DFT results

a (0 0 1)-oriented tetragonal CuPt2 surface [I4/mmm, no. 139] (thickness t = 16.7 Å) was studied in PET-OMat-S (machine-learned potential), where its surface energy γ equals 1.82 J/m2.

Within r²SCAN+SOC, Mo substituting for V in VNi2Si3 [P-4m2] (1 in 4) (remark: doubtful: it includes the strain energy of another functional's geometry) is found to have a substitution energy E_sub of 1.02 eV.

Within vdW-DF2, a (0 1 0)-oriented monoclinic Ba2CN2I2 surface [C2/m, no. 12] (thickness t = 4.7 Å) is found to have a calculated Eg of 2.74 eV.

a (1 1 0)-oriented tetragonal CoTa8 surface [I4/mmm, no. 139] (thickness t = 6.8 Å) was studied in r²SCAN+rVV10, where its electronic density of states near the Fermi level (within about 0.2 eV) equals 1.115 states/eV per atom.

Within DFT-r2SCAN, a neutral Se vacancy in Ag3VSe4 [P-43m] (32-atom cell, from the pure elements) is found to have a defect formation enthalpy ΔHf of 1.76 eV.

orthorhombic SiP2 [Pnma] was studied in MACE-MPA-0+D3(BJ) (machine-learned potential), where its V/N equals 19.2 Å^3/atom. In experiments on SiP2 (Pa-3), the volume is 15.28 Å³/atom (diffraction).

A neutral Ca-on-Ge antisite in CaGeO3 [C2/c] (40-atom cell) was studied in DFT-r2SCAN, where its largest on-site spin moment equals 0.750 Bohr magnetons.

a (10-11)-oriented trigonal CoIr surface [P-3m1, no. 164] (thickness t = 6.6 Å) was studied in HISS, where its net magnetic moment μ equals 1.00 μB per atom.

AgInS2 [Pna21] was studied in MACE-MPA-0 (machine-learned potential), where its V/N equals 25.5 Å^3/atom. In experiments on it, the volume is 24.22 Å³/atom (diffraction).

Within DFT-r2SCAN, a P-on-S substitution (5-fold site) in orthorhombic AuLaS2 [Pbcm, no. 57] (1/16 substitution) is found to have an a-axis length of 6.263 Å, a b of 7.450 Å, a lattice parameter c of 7.922 Å, a mean dopant–nearest-neighbour distance of 2.482 Å and a relative change in volume per atom of 0.225 %.

Within DFT (LDA), neutral interstitial Li in trigonal IrScBaO6 [P312, no. 149] (27-atom simulation cell) (remark: doubtful) is found to have an electronic density of states near the Fermi level (within about 0.4 eV) of 0.756 states/eV per atom and a net spin magnetisation per cell of 0.004 Bohr magnetons.

Within sX-LDA, Rb2LiAlF6 [P-3m1] is found to have a calculated Eg (direct) of 9.199 eV.

The (001) surface of GdS2 [P21/c] (7.8 Å film) was studied in DFT-HSE06, where its electron affinity (EA) equals 3.94 eV.

monoclinic Al4Co6Rh5Ag [Cm, no. 8] was studied in DFT-HSE06 (remark: doubtful: it includes the strain energy of another functional's geometry), where its mixing enthalpy with respect to Pm Rh3Co3Al2 and Pm Ag3Co3Al2 equals 28.20 meV/atom.

Within rMS-RPBEl, the (110) surface of ScHfCuGa [F-43m] (9.2 Å film) is found to have a net magnetic moment μ of 0.00 μB per atom.

The neutral Te vacancy in orthorhombic PtGeTe [Pca21, no. 29] (24-atom supercell, referenced to the pure elements) was studied in DFT-r2SCAN, where its defect formation enthalpy ΔHf equals 2.11 eV.

Within DFT-HSE06, tetragonal Cr2ScYO8 [I-4m2, no. 119] is found to have a net magnetic moment μ of 0.17 μB per atom.

Within PBEsol+DMFT, the neutral O vacancy (next to 2 Cu) in trigonal Cu2RuBa3O9 [P-3m1, no. 164] (30-atom simulation cell) is found to have a long-time d-shell moment in the paramagnet (maximum over sites) of 1.657 Bohr magnetons and an instantaneous d-shell moment (maximum over sites) of 2.221 Bohr magnetons.

Within DFT-r2SCAN, a Cu-on-Ge substitution in tetragonal Al4Ga3Ba2Ge [P-4m2, no. 115] (1/4 substitution) is found to have an a-axis length of 4.556 Å, a lattice parameter c of 10.86 Å, an avg. dopant–NN distance (4 neighbors) of 2.560 Å and a relative change in volume per atom of -0.929 %.

Within DFT (LDA), Mo substituting for Ta (next to 12 Co and 4 Ta) in Ta3NbCo8 [P-4m2] (1 in 6) is found to have an electronic density of states near the Fermi level (within about 0.4 eV) of 1.610 states/eV per atom, a net spin magnetisation per cell of 0.095 Bohr magnetons and a largest on-site spin moment of 0.008 Bohr magnetons.

chalcopyrite ZnGeAs2 was studied in SCAN+rVV10, where its calculated largest gap near EF equals 0.475 eV and its calculated E_LUMO − E_HOMO equals 0.475 eV. As measured, it has a band gap of 1.15 eV (chalcopyrite, 300 K).

A Sb-on-Sn substitution (site 3 of 4) in monoclinic SnGeTe2 [Cm, no. 8] (1/12 substitution) was studied in DFT-r2SCAN, where its substitution energy E_sub equals 1.05 eV.

Mo substituting for As in Cu3AsS4 [P-43m] (1 in 4) was studied in DFT-r2SCAN, where its a-axis length equals 5.267 Å, its avg. dopant–NN distance (4 neighbors) equals 2.245 Å and its relative change in volume per atom equals 0.451 %.

A Ni-on-Nb substitution (7-fold site) in tetragonal Nb5Te4 [I4/m, no. 87] (1/15 substitution) was studied in DFT-r2SCAN, where its electronic density of states near the Fermi level (within about 0.4 eV) equals 0.537 states/eV per atom.

A neutral Ru-on-Al antisite in cubic AlRuNbMg [F-43m, no. 216] (32-atom supercell, referenced to the pure elements) was studied in DFT-r2SCAN, where its defect formation enthalpy ΔHf equals 3.32 eV.

Within TASK, a thin (010)-oriented layer of BiNa2Fr (thickness ≈ 8 Å, indices referred to the ordered cell, K substituted for the outermost Na) is found to have an ionization potential of 1.20 eV.

Within LAK, a (0 0 1)-oriented wolframite-type WMgO4 surface [P2/c, no. 13] (thickness t = 9.9 Å) (remark: doubtful: it includes the strain energy of another functional's geometry) is found to have a surface energy γ of 1.27 J/m2.

monoclinic BiBa2Li8Sb3 [Pm, no. 6] was studied in DFT-PBEsol, where its reciprocal of the direction-averaged inverse hole effective mass equals 0.293 m_0 and its mixing enthalpy with respect to R-3m Li4BaBi2 and R-3m Li4BaSb2 equals 0.772 meV/atom.

Within DFT-HSE06, Hf2TaSi2 [P4/mbm] is found to have a calculated Eg of 0.00 eV.

a (1 0 1)-oriented tetragonal MnK2Cl4Br2 surface [I4/mmm, no. 139] (thickness t = 5.7 Å) was studied in HISS, where its calculated Eg equals 1.89 eV.

ZrNb11Mo20 [I4/mmm] was studied in DFT-HSE06, where its electronic density of states near the Fermi level (within about 0.4 eV) equals 0.506 states/eV per atom.

Within vdW-DF3-opt2, Y3GeTe2 [P-3m1] is found to have an electronic density of states near the Fermi level (within about 0.4 eV) of 0.343 states/eV per atom.